Within r²SCAN, the (10-10) face of Mg2Hf3O8 (space group P63mc) is found to have an adsorption energy of whole H2 in r2SCAN of -0.19 eV. Within r²SCAN+rVV10, LiLaMo6Se6S2 (space group P1) is found to have a volume of 19.8 Å³ per atom. Within DFT-LDA, the (001) face of TiAl2Ge (space group I4/mmm) is found to have a surface energy of 1.51 J/m². NiRhAs (space group P4/nmm) was studied in rev-vdW-DF2, where its magnetic moment equals 0.00 μB per atom. Li2Cr2O7 (space group P-1) was studied in r²SCAN+rVV10, where its formation energy equals -1.99 eV per atom. W2Ni7Pd (space group C2/m) was studied in r²SCAN, where its volume equals 11.8 Å³ per atom. The (100) face of K4AgBiSe (space group Imma) was studied in r²SCAN+rVV10, where its surface energy equals 0.33 J/m². Within r²SCAN+rVV10, the (001) face of V2O5·3H2O (space group C2) is found to have a semilocal ionisation energy of 8.94 eV and a semilocal electron affinity of 6.87 eV. Cu4Au2Te (space group P4/nmm) was studied in r²SCAN (remark: with spin-orbit coupling), where its energy above competing phases equals 43 meV/atom. Within r²SCAN, AgZrO3 (space group P-1) is found to have a formation energy of -2.15 eV per atom. HfZrO4 (HZO) (space group P-1) was studied in r²SCAN, where its density equals 7.94 g/cm³, its energy above competing phases equals 1 meV/atom and its cohesive energy equals 7.68 eV/atom. Within r²SCAN, MgAl4As4Te (space group P21) is found to have a shear modulus of 34 GPa and a Young's modulus of 87 GPa. B3ON2F (space group P21/c) was studied in r²SCAN+rVV10, where its formation energy equals -1.98 eV per atom. ZnSe (zinc(II) selenide) (space group P-3m1) was studied in r²SCAN+rVV10, where its bulk modulus equals 18 GPa. In experiments on ZnSe (zincblende, F-43m), the bulk modulus is 62 GPa (ultrasonic). Within RPBE, the (211) face of Mg4Rh7Sb6 (space group Im-3m) is found to have an adsorption energy of H by RPBE of -0.35 eV. Cs3Li2CuTe3 (space group Cmme) was studied in r²SCAN+rVV10, where its density equals 4.48 g/cm³, its energy above competing phases equals 59 meV/atom and its cohesive energy equals 2.95 eV/atom. Within r²SCAN, YGeTe3 (space group C2/m) (elements: metals) (remark: another defect is cheaper) is found to have an energy of the cheapest swap of two unlike atoms of 2.31 eV. Ni5Zn4Si2 (space group Immm) was studied in r²SCAN, where its volume equals 12.0 Å³ per atom. The (11-20) face of Lu6Pt7Cu (space group R-3) was studied in r²SCAN, where its surface energy equals 1.35 J/m². Zn6CF16 (space group I-43m) was studied in r²SCAN, where its volume equals 22.9 Å³ per atom. Within r²SCAN, AgCuSe (space group C2/m) is found to have a calculated band gap of 0.61 eV. orthorhombic magnesium tin nitride was studied in r²SCAN+rVV10, where its density equals 5.13 g/cm³, its energy above competing phases equals -141 meV/atom and its cohesive energy equals 4.28 eV/atom. BiInS3 (space group P21/m) was studied in HSE, where its calculated band gap equals 1.96 eV. Experimentally, BiInS3 (Pnma) has a band gap of 1.3 eV (film, 500 nm, optical absorption). Within r²SCAN, Ba9Hf7O21 (space group P4/mmm) is found to have a magnetic moment of 0.00 μB per atom.